Computed values

Calculations on orthorhombic Al6 Cu1 Ru5 in Cmmm (-2.4% [001] uniaxial strain) with DFT (PBE) yield a density of states within about 0.4 eV of the Fermi level of 0.490 states/eV per atom.

With r2SCAN meta-GGA, we obtain for monoclinic Co1 Na2 O4 Sn1 in C2/m ((001) in-plane biaxial strain of +1%) a longest distance from Co to its first shell of neighbours of 2.198 Å and a strain normal to the (001) plane of -0.605 %.

With PBE+rVV10L, we obtain for a sheet of FeGa2S4 (+2.25% biaxial strain in its plane) a magnetic moment of 0.6 μB/atom.

Calculations on LiNb2O5 in Cmmm with DFT (PBEsol) yield a lowest optical phonon at the zone centre (negative if imaginary) of -205.5 cm⁻¹.

Calculations on Mg2CdZn3O6 in Cm with DFT (PBEsol) yield a formation energy of -1.8 eV/atom.

Calculations on trigonal ordered W0.5Mo0.5N in P3m1 ((10-10) in-plane biaxial strain of +1.5%) with PET-OMAD-S (machine-learned potential) yield an energy relative to the unstrained cell of 6.245 meV/atom and a mean in-plane stress, positive in tension of 6.318 GPa.

With SevenNet-0 (machine-learned potential), we obtain for monoclinic Cu2 In1 O4 Sc1 in P2/m ((001) in-plane biaxial strain of -0.5%) a volume of 14 Å³/atom.

Calculations on tetragonal O3 Sb1 Ti1 in P4mm with DFT (PBEsol) yield a formation energy of -2.0 eV/atom.

Calculations on orthorhombic C1 Pb2 Si1 in Pmm2 (-3.6% [001] uniaxial strain) with rev-vdW-DF2 yield a longest distance from Pb to its first shell of neighbours of 3.183 Å and a mean transverse strain of 1.088 %.

With DFT (PBE), we obtain for tetragonal Ba1 Ca2 O1 Pb1 in P4/mmm ((100) in-plane biaxial strain of +1%) a lattice constant c of 5.464 Å, a density of 5.290 g/cm³, a mean distance to the nearest neighbour of 2.763 Å, a shortest distance from Ca to its first shell of neighbours of 2.493 Å, a longest distance from Ca to its first shell of neighbours of 2.539 Å and a strain normal to the (100) plane of -0.835 %.

With r2SCAN meta-GGA, we obtain for orthorhombic Ga2 Mn1 Ti1 in Cmmm (remark: doubtful: it includes the strain energy of another functional's geometry) a formation energy of -0.4 eV/atom.

Experiment gives unstrained La1 Li1 O4 Ti1 (P4/nmm) a volume of 12.28 Å³/atom (diffraction). With PET-OMAD-S (machine-learned potential), we obtain for tetragonal La1 Li1 O4 Ti1 in P4/nmm ((001) in-plane biaxial strain of -0.75%) (remark: doubtful: it relaxed to a cell whose proportions differ from the given one's by over 8%) a volume of 12 Å³/atom.

Calculations on monoclinic SrC2 (-3% [001] uniaxial strain) with GW (G0W0 from PBE) yield a theoretical smallest direct gap of 4.559 eV.

Calculations on cubic Co4 Ta1 W1 in F-43m (FM) with DFT (PBE) (remark: doubtful) yield a magnetic moment of 0.2 μB/atom.

Calculations on monoclinic InGaO3 ((001) in-plane biaxial strain of +3%) with DFT (PBEsol) yield an electron effective mass of 0.20 m_e.

Calculations on rhombohedral Br2 Cd1 P2 Y2 in R3m ((0001) in-plane biaxial strain of -0.75%) with r2SCAN meta-GGA yield a volume of 29 Å³/atom.

Calculations on hexagonal Ca2 H3 O6 P1 in P-62m with DFT (PBEsol) yield a volume of 10 Å³/atom.

With DFT (PBE), we obtain for a freestanding sheet of F2 Li1 (at the lattice parameters of AgF2) (remark: doubtful) a density of states within about 0.4 eV of the Fermi level of 0.207 states/eV per atom.

Calculations on rhombohedral Bi1 Fe2 O6 Ti1 in R3 (-2.4% [0001] uniaxial strain) with LAK yield a magnetic moment of 0.0 μB/atom.

With DFT (PBEsol), we obtain for orthorhombic Bi1 In5 Sb4 in Imm2 ((001) in-plane biaxial strain of +0.75%) a lattice constant a of 4.693 Å, a lattice constant b of 23.37 Å, a lattice constant c of 6.479 Å, a density of 5.937 g/cm³, a mean distance to the nearest neighbour of 2.837 Å and a shortest distance from In to its first shell of neighbours of 2.829 Å.

With GW (G0W0 from PBEsol), we obtain for monoclinic Ge2 Si1 in C2/m ((001) in-plane biaxial strain of +0.5%) a theoretical band gap of 0.8 eV.

With DFT (PBEsol), we obtain for trigonal ordered Cd0.5Zn0.5Te in P3m1 (remark: doubtful) a static dielectric constant of 12.

Calculations on cubic Ca1 O6 Sn1 Sr1 Zr1 in F-43m with DFT (PBE) (remark: doubtful: it includes the strain energy of another functional's geometry) yield a formation energy of -2.6 eV/atom.

With PET-OMat-S (machine-learned potential), we obtain for orthorhombic B2 In2 P3 Sb1 in Amm2 (remark: doubtful: it relaxed to a cell whose proportions differ from the given one's by over 8%) a shear modulus (Hill average) of 16.34 GPa, a Young's modulus (Hill average) of 45.64 GPa, a Poisson's ratio (Hill average) of 0.397, a longitudinal speed of sound in a polycrystal of 4.425 km/s, a transverse speed of sound in a polycrystal of 1.832 km/s and an elastic Debye temperature of 227.9 K.